crystal; space group; case; method; remark; result; experiment
lanthanum gallium germanide (LaGaGe); I4_1md, tetragonal; -; vdW-DF-cx; -; E_form -0.77 eV per atom; -
Cd2SnSe2Te; Immm, orthorhombic; -; DFT-PBEsol; -; "volumetric mass density 6.962 g/cm³; average nearest-neighbor distance 2.839 Å; a-axis length 4.117 Å; cell parameter along the b axis 5.963 Å; lattice parameter c 12.22 Å; mean distance d_avg of the 6 nearest atoms from the Cd site 2.914 Å"; -
Ir-Co-Ni-Cu compound IrCo2NiCu4; P4/mmm, tetragonal; -; PET-OMat-S (machine-learned potential); -; E_form 0.22 eV per atom; -
Mo3Hf3C2N4; P3m1, trigonal; (11-20)-plane biaxial strain: +0.75%; revPBE; -; theoretical energy band gap 0.00 eV; -
ordered Mg0.5Cd0.5SnO3; R3, rhombohedral; -; DFT-PBE; -; average electron effective mass 0.22 m_0; -
γ-CuTi; P4/nmm, tetragonal; -; DFT-r2SCAN; -; E_form -0.14 eV per atom; formation enthalpy = -22.2 kJ/mol (powder, calorimetry)
4H-Ge; P6_3/mmc, hexagonal; (0001)-plane biaxial strain: -1.5%; DFT-PBE; -; wavenumber of the lowest-lying optical phonon at the Brillouin zone centre (negative if imaginary) 47.15 cm⁻¹; -
Ta-Mo-Co compound Ta3Mo3Co7; R3m, rhombohedral; -; MACE-MPA-0 (machine-learned potential); -; wavenumber of the lowest-lying optical phonon at the Brillouin zone centre (negative if imaginary) 64.08 cm⁻¹; -
GaB12C2; R-3m; -; DFT-PBE; doubtful: it includes the strain energy of another functional's geometry; E_form 0.00 eV per atom; -
Ca2Mg4SbBi3; Cm, monoclinic; -; PW91; doubtful; average electron effective mass 0.06 m_0; -
Zn4SSeTe2; Cm; -; GLLB-SC; -; theoretical energy band gap 1.04 eV; -
ZnSnO3; C2/m; -; r2SCAN+rVV10; -; theoretical energy band gap 1.14 eV; ZnSnO3 (R-3): optical gap = 3.7 eV (at an unstated temperature, by optical absorption)